Crystal & Space group & Case & Method & Remark & Result & measured \\
\hline
monoclinic C6H6IAs & #11 & - & r2SCAN+D3(BJ) & doubtful & hole mass (harmonic mean over directions) 2.989 m_e & - \\
orthorhombic LuVPO & #51 & - & r2SCAN+D3(BJ) & - & hole mass (harmonic mean over directions) 1.317 m_e; largest spin moment on one atom 2.029 μB & - \\
tetragonal Cs3NbO4 & #121 & - & PBEsol & - & hole mass (harmonic mean over directions) 2.388 m_e; shear modulus (Hill average) 7.14 GPa; Young's modulus (Hill average) 19.78 GPa; elastic constant C11 38.60 GPa; elastic constant C12 22.92 GPa & - \\
monoclinic HgAlInS2Te2 & #5 & - & LDA & - & hole mass (harmonic mean over directions) 0.262 m_e & - \\
Ba2TiSnO6 & P4/mmm & +5.4% shear strain between [001] and [110] & GLLB-SC & doubtful & hole mass (harmonic mean over directions) 1.276 m_e & - \\
tetragonal Ba4CuAuAs2 & #123 & - & rSCAN & - & hole mass (harmonic mean over directions) 0.206 m_e & - \\
triclinic C12H8N2O4 & #2 & at p = 1 GPa & r2SCAN+D3(BJ) & doubtful & hole mass (harmonic mean over directions) 5.574 m_e & - \\
carbon dioxide phase I & - & at p = 1.5 GPa & HSE06+D3 & doubtful & hole mass (harmonic mean over directions) 4.056 m_e & - \\
rhombohedral RbYBiH & #160 & - & r2SCAN & doubtful & hole mass (harmonic mean over directions) 1.508 m_e & - \\
triclinic C16H10ZnN4O2 & #2 & at p = 3 GPa & rVV10 & - & hole mass (harmonic mean over directions) 1.909 m_e & - \\
orthorhombic Cs3AgH4 & #44 & - & TPSS & doubtful & hole mass (harmonic mean over directions) 1.233 m_e & - \\
tetragonal SZO & #140 & at p = 3 GPa & PBEsol & doubtful & hole mass (harmonic mean over directions) 0.806 m_e & - \\
rhombohedral caesium hexafluorobromate & #166 & -1.5% strain applied along the [0001] axis & HSE06 & doubtful & hole mass (harmonic mean over directions) 6.582 m_e & - \\
C6H6N2O2 & Pna21 & - & PBEsol+D3(BJ) & - & hole mass (harmonic mean over directions) 4.216 m_e & - \\
CdSiP2 & I-42d & - & PBEsol & - & hole mass (harmonic mean over directions) 0.263 m_e & hole mass = 0.7 m_e (chalcopyrite) \\
thiourea (CH4N2S) phase VI & - & at p = 2 GPa & r2SCAN+D3(BJ) & - & hole mass (harmonic mean over directions) 1.708 m_e & - \\
Ag2VPO6 & C2/m & - & GLLB-SC & doubtful & hole mass (harmonic mean over directions) 4.375 m_e & - \\
hexagonal molybdenum diselenide & #187 & at p = 2 GPa & rev-vdW-DF2 & - & hole mass (harmonic mean over directions) 1.023 m_e & MoSe2 (P63/mmc): hole mass = 0.6 m_e (monolayer, 80 K, micro-ARPES) \\
LaTaN2O & P3221 & - & mBJ & - & hole mass (harmonic mean over directions) 1.258 m_e; median energy of the optical transitions 6.000 eV & - \\
orthorhombic SrHgGeSe4 & #40 & at p = 3 GPa & r2SCAN+D3(BJ) & - & hole mass (harmonic mean over directions) 0.519 m_e & - \\
monoclinic sodium cyanamide & #12 & +2% (001) biaxial strain & r2SCAN & - & hole mass (harmonic mean over directions) 2.935 m_e; energy relative to the unstrained cell 2.901 meV/atom; mean in-plane stress, positive in tension 1.715 GPa & - \\
cubic SiN2 & #205 & -2.4% (001) biaxial strain & PBEsol & - & hole mass (harmonic mean over directions) 0.711 m_e; energy relative to the unstrained cell 24.08 meV/atom; mean in-plane stress, positive in tension -22.97 GPa & - \\
rhombohedral CaMgPH & #166 & - & HLE17 & - & hole mass (harmonic mean over directions) 0.581 m_e & - \\
magnesium dichloride & - & isolated sheet, in-plane εxx = εyy = +0.5% & r2SCAN & - & hole mass (harmonic mean over directions) 1.005 m_e; energy relative to the unstrained cell 0.132 meV/atom; mean in-plane stress, positive in tension 0.268 N/m & - \\
orthorhombic AtBr2F & #36 & - & LDA & - & hole mass (harmonic mean over directions) 1.264 m_e & - \\
MgScNO & Pbcm & at 1.5 GPa & PBEsol & doubtful & hole mass (harmonic mean over directions) 0.481 m_e & - \\
rhombohedral sodium trichloride & #166 & +1% strain applied along the [1-100] axis & MS1 & doubtful: the cells may differ in a second way, such as a distortion that only some of them made, so their differences needn't come from the stated change & hole mass (harmonic mean over directions) 2.305 m_e; energy relative to the unstrained cell -0.288 meV/atom; uniaxial stress, positive in tension -0.070 GPa & - \\
rhombohedral ZnInSbTe & #160 & in the ZnInAsTe lattice & r2SCAN & - & hole mass (harmonic mean over directions) 0.158 m_e & - \\
trigonal Ca2NiPtO6 & #164 & - & PBEsol & - & hole mass (harmonic mean over directions) 2.395 m_e & - \\
1T-Gd2CCl2 & - & - & r2SCAN+D3(BJ) & doubtful & hole mass (harmonic mean over directions) 1.076 m_e & - \\
cubic calcium metasilicate perovskite & - & at p = 3 GPa & r2SCAN & - & hole mass (harmonic mean over directions) 0.878 m_e & - \\
orthorhombic CaN6 & #70 & ε_biax = -3.6% in the (100) plane, all other strains zero & PBEsol & doubtful & hole mass (harmonic mean over directions) 2.664 m_e & - \\